Simulation summary

formula; symmetry; case; functional; remark; result; measured
δ-Pd2Al3; P-3m1, trigonal; Pd-site Lu, 1 in 12; optB88-vdW; doubtful: it includes the strain energy of another functional's geometry; substitution energy 3.16 eV; -
hexagonal Au3Ag2Sn3; P6_3/mcm, hexagonal; -; HISS; -; density of states within about 0.4 eV of the Fermi level 0.272 states/eV per atom; -
(100)-oriented O'3-sodium nickel oxide surface; -; 10.0 Å film; r²SCAN; -; "mean distance to the nearest neighbour 1.974 Å; distance between the film's outermost nuclei 9.402 Å; shortest distance between two atoms 1.843 Å"; -
orpiment (arsenic trisulfide); -; As-site Cd (site 2 of 2), 1 in 16; MACE-MPA-0+D3(BJ) (machine-learned potential); -; substitution energy -0.03 eV; -
monoclinic silver tetrachloroaurate; C2/c, monoclinic; -; PET-MAD-S 1.6+D3(BJ) (machine-learned potential); -; volume 24.1 Å³/atom; volume 24.88 Å³/atom (diffraction)
orthorhombic La2Pd2SiGe3; Amm2, orthorhombic; -; PET-OMat-S (machine-learned potential); -; "transverse speed of sound in a polycrystal 2.211 km/s; elastic Debye temperature 267.0 K"; -
ilmenite CdSnO3; R-3; Zr substituting for Sn, 12.5% Zr; r²SCAN; -; "calculated widest gap near the Fermi level 2.035 eV; calculated gap between filled and empty levels 2.035 eV"; undoped CdSnO3 (ilmenite, R-3): band gap 3.07 eV
orthorhombic Sr2Ag4ZnSn3; C222, orthorhombic; Sr-site La, 1 in 6; r²SCAN; -; substitution energy -0.48 eV; -